An indium-on-copper substitution (In_Cu) in chalcopyrite BCuS2 (substitution level 1/10) was studied in revPBE0, where its calculated widest gap near the Fermi level equals 1.532 eV and its calculated gap between filled and empty levels equals 1.514 eV. When undoped BCuS2 (I-42d) is measured, the band gap is 3.61 eV (powder, UV-Vis diffuse reflectance).

Within DD-PBE0, a cadmium-on-zinc substitution (Cd_Zn) in zinc aluminum telluride (space group I-4, no. 82) (substitution level 1/5) is found to have a calculated widest gap near the Fermi level of 2.390 eV and a calculated gap between filled and empty levels of 2.390 eV.